According to RS-DDH, Sr2SSe (P4/mmm) (-0.75% biaxial strain in the (110) plane) has a calculated minimum direct band gap of 3.589 eV.
At the HSE06 hybrid DFT level, TiNbRu (I4mm) shows an elastic modulus C13 of 144.0 GPa, an elastic modulus C33 of 340.3 GPa, an elastic modulus C44 of 119.2 GPa, a Poisson's ratio (Hill) of 0.272, a longitudinal sound velocity vl (polycrystalline) of 6.577 km s⁻¹ and a polycrystalline transverse sound velocity of 3.681 km s⁻¹.
According to DFT (PBEsol), AuCs2I (R3m) has a K0 of 10 GPa.
According to SevenNet-l3i5 (machine-learned potential), CdTe4Zn3 (Amm2) has a softest optical mode frequency at q = 0 (negative if unstable) of 17.37 cm^-1.
According to r2SCAN+rVV10+SOC, BaO (barium oxide) (P6_3mc) (at the lattice parameters of PbO) has a calculated bandgap energy of 2.5 eV. Experiment gives unstrained BaO (rocksalt, Fm-3m) a band gap of 4.0 eV.
At the rVV10 level, Cl3GeH4N (R3) (P = 2 GPa) shows a softest optical mode frequency at q = 0 (negative if unstable) of 59.00 cm^-1.
According to r2SCAN meta-GGA, ClLiORb2 (P4/mmm) has a ΔEf of -1.7 eV atom⁻¹.
At the HSE06 hybrid DFT level, GdO4Sb (P2/c) shows a total magnetic moment per atom of 1.2 μB per atom.
At the WC level, LiRbKAs (F-43m) shows a cell volume per atom of 32 Å^3/atom.
According to WC, SSeSnSr (Pmm2) (remark: doubtful: the gap is so narrow that the bands may be inverted) has a me* of 0.23 m₀.
According to r2SCAN meta-GGA, B2NP (P-4m2) has a hole effective mass (harmonic mean over directions) of 0.310 m₀.
At the DFT-LDA level, Ir2NiW (I4/mmm) shows a cell volume per atom of 13 Å^3/atom.
At the r2SCAN meta-GGA level, OSSb (I4/mmm) (+1% axial strain in the [110] direction) shows a lattice parameter a of 3.841 angstrom, a cell length c of 14.30 angstrom, a density ρ of 5.347 g/cc, a mean NN distance of 2.204 angstrom, a min. O–1NN distance of 2.279 angstrom and a longest center-to-vertex distance in the O coordination polyhedron of 2.279 angstrom.
At the r2SCAN+D3(BJ) level, S3Sn2Te (Pm) shows an average distance from the Sn site to the atoms in its nearest-neighbour shell of 2.628 angstrom.
According to PET-MAD-S 1.6+D3(BJ) (machine-learned potential), Au2Br3IK6 (C2) (remark: without LO-TO splitting) has a highest Γ-point phonon frequency of 142 cm^-1.
At the HSEsol level, Cr4Pd (Fmmm) shows a N(E) within ~0.4 eV of EF of 0.645 states/eV per atom.
At the DFT (PBEsol) level, InGaAl4Sb6 (P3m1) (remark: doubtful) shows a c-axis component of the lattice thermal conductivity tensor at 300 K of 7.855 W/m·K.
At the r2SCAN meta-GGA level, Ni2Ge (dinickel germanide) (P6_3/mmc) ((11-20)-plane biaxial strain: -0.5%) shows a softest optical mode frequency at q = 0 (negative if unstable) of 95.32 cm^-1.
According to PET-OMat-S+D3(BJ) (machine-learned potential), wurtzite aluminum nitride ([0001]–[1-100] shear strain: +1.5%) has an average κL at 300 K of 311.5 W/m·K, a κph(300 K) perpendicular to the c axis of 317.6 W/m·K, a c-axis component of the lattice thermal conductivity tensor at 300 K of 299.5 W/m·K and an average κL at 300 K (isotopically pure) of 311.9 W/m·K. In the lab, unstrained AlN (2H, P63mc) shows a thermal conductivity of 2.85 W/(cm K). In the lab, unstrained AlN (P63mc) shows a thermal conductivity of 285 W/(m K) (295 K) and a thermal conductivity of 170 W/(m K) (manufacturer's data).
At the DFT-LDA level, MoRu3Si2 (P4/mmm) shows a N(E) within ~0.2 eV of EF of 0.418 states/eV per atom.
At the r2SCAN meta-GGA level, AgSn2 (Fm-3m) ((111)-plane biaxial strain: +0.8%) shows a cell volume per atom of 25 Å^3/atom.
At the TM level, D019 MoRh3 (P6_3/mmc) shows a N(E) within ~0.4 eV of EF of 0.817 states/eV per atom.
At the DD-r2SCANH level, HfS3SeZr (P3m1) shows a calculated bandgap energy of 1.5 eV.
At the DFT-LDA level, N2O2S3 (C2/c) (P = 8 GPa) shows a calculated bandgap energy of 0.9 eV.
According to r2SCAN meta-GGA, Cd2HgLaSi (I4mm) has a cell volume per atom of 23 Å^3/atom.
At the DFT (PBEsol) level, C3GeSi3Sn (Cm) shows a K0 of 150 GPa.
At the r2SCAN meta-GGA level, InN6Sc4Y (P3m1) shows a ΔEf of -1.7 eV atom⁻¹.
At the optB88-vdW level, CdIr5 (P4/mmm) shows a N(E) within ~0.2 eV of EF of 1.005 states/eV per atom.
At the rVV10 level, MoS8TiV2 (Pmm2) shows a softest optical mode frequency at q = 0 (negative if unstable) of 26.31 cm^-1.
At the DFT (PBEsol) level, B4TiV (P6/mmm) ((2,2) superlattice) shows a ρ(300 K) of 11 μΩ-cm.
According to HSE06 hybrid DFT, CdPb3S3Se (Pmmm) (remark: doubtful) has a hole effective mass (harmonic mean over directions) of 0.111 m₀.
At the r2SCAN meta-GGA level, hexagonal iron germanide shows a softest optical mode frequency at q = 0 (negative if unstable) of 112.0 cm^-1.